Simulation summary

rigid-ion Morse (force field) run on rhombohedral ScAlO3 (R3c) finished: volume = 10 Å³/atom; vs experiment: ScAlO3 (Pnma): volume 9.30 Å³/atom (283 K, diffraction)
DFT-PBE run on SrPd2Ge2 (I4/mmm), neutral Ge vacancy, 25-atom cell finished: mean density of states in a window of roughly ±0.4 eV centred on E_F = 0.523 states/eV per atom
DFT-r2SCAN run on orthorhombic TiZrGe2Si2 (F222) finished: lattice parameter along the a axis = 5.049 Å, unit-cell parameter b = 8.673 Å, lattice parameter c = 8.873 Å, density = 5.821 g/cc, ⟨d_NN⟩ = 2.637 Å, mean bond length at the Zr site for 10-fold coordination = 2.813 Å
rVV10 run on monoclinic MnZnCl4 (C2/m) (remark: doubtful) finished: electron effective mass m* = 1.33 m0
RPBE run on Ca2PbF6 (P-3m1), (10-10) surface, 10.4 Å film finished: VBM depth below vacuum = 6.4 eV
optB88-vdW run on rhombohedral Sr3LaSi8 (R32), point defect Ge_Si (site 1 of 2), substituted fraction x = 1/16 finished: mean density of states in a window of roughly ±0.4 eV centred on E_F = 0.349 states/eV per atom
DFT-PBE run on PtNi3 (C2/m) finished: minimum nearest-neighbour distance = 2.528 Å
DFT-r2SCAN run on tetragonal LaBC (I4mm), point defect V_B[0], 24-atom simulation cell finished: mean density of states in a window of roughly ±0.4 eV centred on E_F = 0.403 states/eV per atom
HSE06@PBE run on 2H-WS2, 2D sheet, 3L finished: calculated bandgap energy = 1.7 eV; vs experiment: WS2 (monolayer, P63/mmc): band gap 2.5 eV (monolayer, film, scanning tunnelling spectroscopy)
DFT-r2SCAN run on monoclinic K6Si2O7 (P2_1/c), point defect V_K[0] (site 2 of 3), 30-atom simulation cell finished: total spin magnetic moment of the cell = 1 μB, largest local magnetic moment (spin contribution) = 0.144 μB
MACE-MPA-0 (machine-learned potential) run on orthorhombic PtPdGeSi (Pmc2_1) finished: incompressibility = 144 GPa
PET-OMAD-S (machine-learned potential) run on monoclinic InGaAl2N4 (Pm) finished: Hill shear modulus = 91.06 GPa, Hill-averaged Young's modulus = 232.5 GPa, excess enthalpy over a mechanical mixture of Pmn21 GaAlN2 and Pmn21 InAlN2 = 19.57 meV/atom, Poisson's ratio (Voigt–Reuss–Hill average) = 0.277, Vickers hardness predicted by an empirical model = 13.75 GPa, longitudinal wave speed c_L in a polycrystal = 7.562 km/s
DFT-PBE run on cubic Laves phase ScFe2, point defect Zr_Sc, substituted fraction x = 1/8 (remark: doubtful: the average over energy may be far from the value at the Fermi level itself, and can even change the other way) finished: spin polarization near the Fermi level = 6.11 %
DFT-r2SCAN run on tetragonal Ag2HgSiTe4 (I-42m) finished: volume = 32 Å³/atom
DFT-PBEsol run on (001) monoclinic In2O3 surface (C2/c), t_film = 5.3 Å finished: electron affinity χ = 5.2 eV; vs experiment: In2O3 (Ia-3): electron affinity 4.5 eV
rVV10+SOC run on rhombohedral InSbSeTe2 (R3m), 2D sheet, number of layers: 1 (remark: doubtful) finished: VBM depth below vacuum = 5.2 eV
DFT-r2SCAN run on hexagonal BP (P6_3/mmc), 2D sheet, 2L finished: VBM depth below vacuum = 5.4 eV
DFT-PBE run on (11-20) rhombohedral TiTaCAl surface (R3m), t_film = 6.1 Å finished: mean density of states in a window of roughly ±0.2 eV centred on E_F = 0.692 states/eV per atom
DFT-PBEsol run on orthorhombic Mg6SbPAs2 (Fmm2) finished: incompressibility = 46 GPa
DFT-HSE06 run on tetragonal AgI (P4/nmm) finished: calculated minimum direct energy gap = 2.260 eV; vs experiment: AgI (wurtzite, P63mc): band gap 2.8 eV (300 K)
LDA+U run on (001) tetragonal TiGeO4 surface (I4_1/a), t_film = 7.7 Å (remark: doubtful: it includes the strain energy of another functional's geometry) finished: surface energy σ = 1.0 J/m^2
PBE+D3(BJ) run on trigonal Ti2Sn2S7Se (P3m1), point defect Ti_Sn[0] (site 1 of 2), 36-atom simulation cell finished: mean radial displacement of the defect's first coordination shell (positive outward) = -0.102 Å, max. displacement of host atoms = 0.164 Å
DFT-PBE run on ReO3-type WO3, point defect W_i[0], 32-atom simulation cell (remark: doubtful: the moment doesn't fit the electron count, so bands are partly filled on this k-mesh) finished: total spin magnetic moment of the cell = 3.037 μB, largest local magnetic moment (spin contribution) = 1.884 μB
DFT-PBE run on monoclinic ordered Ge0.5Si2.5N4 (Pm), point defect V_N[0] (site 8 of 8), 28-atom simulation cell finished: calculated largest eigenvalue gap in the neighborhood of the Fermi level = 1.744 eV, calculated highest occupied to lowest unoccupied eigenvalue gap = 0.000 eV